Formula, Symmetry, Case, Functional, Calculated smallest direct gap [eV], experiment
Li₂ZrN₂, No. 164, "(101̄1) slab, t_film = 7.5 Å", HSE06@PBE, 2.397, -
rock-salt ScN, Fm-3m, "(110) surface, 9.6 Å film", r²SCAN, 1.159, "bulk ScN (rock-salt, Fm-3m): smallest direct gap = 2.1 eV"
AlAs, No. 205, -, HSE06@PBE, 0.994, "AlAs (zincblende, F-43m): smallest direct gap = 3.14 eV (300 K, transmission)"
GaAlPSb, No. 160, "(112̄0) slab, t_film = 8.3 Å", GGA-PBE, 1.151, -
Cd₅SeTe₄, No. 160, "(010) slab, t_film = 6.9 Å", GGA-PBE, 1.432, "bulk Cd5SeTe4 (alloy, F-43m): band gap = 1.43 eV (photoluminescence)"
monoclinic GaAlO₃, No. 12, "(100) slab, t_film = 5.8 Å", HSE06@PBE, 4.923, "GaAlO3 (alloy, R-3c): band gap = 6.45 eV (film, XPS energy-loss onset)"
Ga2Al3P2As3, Imm2, "(100) surface, 8.0 Å film", HSE06@PBE, 1.883, -
LiAg₃Cl₄, No. 12, "(100) slab, t_film = 6.4 Å", HSE06@PBE, 3.422, -
wurtzite AlSb, P63mc, "(10-10) surface, 15.0 Å film", PBE0@PBE, 2.351, bulk AlSb (F-43m): smallest direct gap = 2.3 eV (300 K)
InGaO₃, No. 148, "(0001) slab, t_film = 19.1 Å", HSE06@PBE, 3.000, "bulk InGaO3 (β-Ga2O3 type, C2/m): band gap = 3.3 eV (approximate)"
Sn₂Ge₃S₂Te₃, No. 8, "(010) slab, t_film = 4.1 Å", HSE06@PBE, 1.417, -
SiO₂, -, "(0001) film, approximately 13 Å thick, with S on the outermost O sites", HSE06@PBE, 4.290, -
SnSiO4, -, "(100) film, about 9 Å thick (on the ordered crystal's own axes)", HSE06@PBE, 3.587, -
InGa₅Te₆, No. 8, "sheet, 1 ML", HSE, 2.031, -
In2GaAl2Sb5, Imm2, "(100) surface, 9.1 Å film", LDA, 0.857, -
AlPN₂, No. 12, -, PBE0@PBE, 3.379, -
Pb₅S₃Se₂, No. 71, "(010) slab, t_film = 12.2 Å", GGA-PBEsol, 1.173, -
Ga₂AlAs₂Sb, No. 119, -, HSE06@PBE, 0.800, -
GaAs, -, "(110) slab, t_film = 4.0 Å", PBE+D3(BJ), 1.732, "bulk GaAs (cubic, F-43m): band gap = 1.4 eV (298 K)"
Ga₂S₃, No. 44, -, SCAN, 2.006, Ga2S3 (Cc): band gap = 3.2 eV
berndtite (SnS₂), No. 164, -, PBEsol+D3(BJ), 1.622, "smallest direct gap = 2.88 eV (CdI2 type, single crystal, forbidden direct transitions, optical absorption)"
NbN, No. 109, -, HSE06@PBE, 1.223, -
Al₂O₃, -, "(0001) film, ≈9-Å-thick layer", HSE06@PBE, 6.558, -
WMoO4, Cm, "sheet, 2 layers", r2SCAN+D3(BJ), 1.760, -
tetragonal scheelite BiVO₄, No. 88, "(001) slab, t_film = 8.7 Å", GGA-PBEsol, 1.933, -
t-Te, -, "(0001) slab, t_film = 6.0 Å", SCAN, 0.946, bulk Te (P3121): band gap = 0.33 eV
ilmenite-type ZnSnO₃, -, "(0001) slab, t_film = 9.5 Å", LDA, 1.887, "bulk ZnSnO3 (R-3): band gap = 3.7 eV (powder, optical absorption)"
Sn₃Se₅S, No. 146, "sheet, 1 ML", r2SCAN+D3(BJ), 1.500, "bulk Sn3Se5S (alloy, P-3m1): optical gap = 1.41 eV (300 K, piezoreflectance)"
α-CdSO₄, -, -, HSE, 5.188, -
P-AuBr, -, -, MS2, 1.768, -
HfO₂, -, "(001) film, ≈8-Å-thick layer", HSE06@PBE, 4.837, -
Ga₂TeSe, No. 156, "sheet, 3 ML", HSE06@PBE, 1.397, "GaTe0.5Se0.5 (alloy, monoclinic, C2/m): band gap = 1.8 eV (nanostructure, photoluminescence)"